Calculated properties

AgScHf2O6 (space group No. 10) | r²SCAN | volume: 18 Å³ per atom
LuFe4Hf3O12 (space group No. 63) | r2SCAN+U | volume: 10 Å³ per atom
Cs2KCu3F12 (space group C2/m) | r²SCAN | volume: 16 Å³ per atom
Ca3WO6 (space group No. 163) | r2SCAN+U | volume: 14 Å³ per atom; vs expt.: Ca3WO6 (P21/c): volume 12.91 Å³/atom (diffraction)
LiCo2TeO6 (space group Fdd2) | r2SCAN+U | volume: 11 Å³ per atom
SrNb2O4 (space group No. 26) | GGA-PBE | volume: 14 Å³ per atom
KSnAs (space group P63mc) | r2SCAN+rVV10 | volume: 31 Å³ per atom; vs expt.: volume 31.13 Å³/atom (diffraction)
YAu9 (space group P4/m) | r²SCAN | volume: 18 Å³ per atom
MgMnS2 (space group No. 166) | r2SCAN+rVV10 | volume: 17 Å³ per atom
AgCuSiS3 (space group No. 4) | r2SCANh | volume: 19 Å³ per atom
NaMoSi2O6 (space group No. 15) | r²SCAN | volume: 11 Å³ per atom
LaGdRu6C2 (space group No. 225) | r²SCAN | volume: 15 Å³ per atom
Eu3BiN (space group No. 221) | r²SCAN | volume: 26 Å³ per atom
Y2Ru2BeB3 (space group No. 4) | r²SCAN | volume: 13 Å³ per atom
CeIr4B4 (space group P42/n) | r²SCAN | volume: 13 Å³ per atom
(SClF2)(AsF6) (space group No. 4) | r2SCAN+D4 | volume: 15 Å³ per atom
Cs4Ni3IrO8 (space group No. 12) | r²SCAN | volume: 20 Å³ per atom
Ru4B5P (space group No. 187) | r²SCAN | volume: 10 Å³ per atom
LiNbB3 (space group R-3m) | r²SCAN | volume: 10 Å³ per atom
Ca7Co3O10 (space group P1) | r2SCAN+U | volume: 13 Å³ per atom
Yb2NiH (space group Cmcm) | r²SCAN | volume: 18 Å³ per atom
Ni2Al2Si (space group P-3m1) | r²SCAN | volume: 13 Å³ per atom
L21 Cu2MnSn | GGA-PBE | volume: 15 Å³ per atom; vs expt.: volume 14.72 Å³/atom (diffraction)
Li2ZnGe (space group Pmmn) | r²SCAN | volume: 15 Å³ per atom; vs expt.: Li2ZnGe (F-43m): volume 14.28 Å³/atom (diffraction)